First-principles data

Compound  Symmetry  Functional  Remark  Volume [Å³ per atom]  measured
HfTa2WSi2  Fmm2  r2SCAN+D3(BJ)-ATM  -  16.0  -
MoRh2  Pnma  DFT-r2SCAN  -  14.2  -
Y2Se3  R-3c  DFT-PBEsol  -  28.0  -
Ba2SiSe4  P21/m  DFT-r2SCAN  -  30.8  -
Cs2VF4  I4/mmm  PET-OMat-S (machine-learned potential)  not the ground state  20.2  -
La2Ir2Ga3  C2/m  PET-OMAD-S (machine-learned potential)  -  20.1  -
MgHgZn2S4  Cm  DFT-r2SCAN  -  21.8  -
Zr3Fe2CoGa3  P-6  MACE-MPA-0 (machine-learned potential)  -  15.7  -
Cu4C4N4SeS3  R3m  DFT-r2SCAN  -  17.6  -
Y2Sc4P2As3Sb  Cm  DFT-r2SCAN  -  22.2  -
ordered PbSe0.25Te0.75  P-1  MACE-MPA-0 (machine-learned potential)  -  34.1  -
Cd2Zn3SeSTe3  Cm  DFT-r2SCAN  -  28.0  -
AgCu4Al3  P3m1  EAM (force field)  -  14.6  -
BaMgBiH  P4/nmm  DFT-PBEsol  -  25.3  -
KGdTe4  P4/nbm  PET-OMat-S+D3(BJ) (machine-learned potential)  -  33.2  volume 33.85 Å³/atom (diffraction)
Ba8GaFe3Se4  Cm  SevenNet-l3i5 (machine-learned potential)  doubtful: it relaxed to a cell whose proportions differ from the given one's by over 8%  40.4  -
Cs2Rb2OAt2  I4/mmm  DFT-HSE06  -  46.1  -
Cu4In4Se5S3  Imm2  PET-MAD-S 1.6 (machine-learned potential)  -  23.2  -
CdInAsS  R3m  DFT-r2SCAN  -  27.0  -
Ca2AgAu3Ge2S4Se4  P2  DFT-HSE06  -  26.4  -
Ni2Cu3Ag3Al2  Pm  WC  -  13.7  -
Fe2Co2PtNi  P-3m1  MACE-MPA-0 (machine-learned potential)  -  12.3  -
rhombohedral Ni3Se2  R32  DFT-PBEsol  -  14.5  volume 15.21 Å³/atom (diffraction)
RhAl3  P6_3/mmc  DFT-r2SCAN  -  15.2  -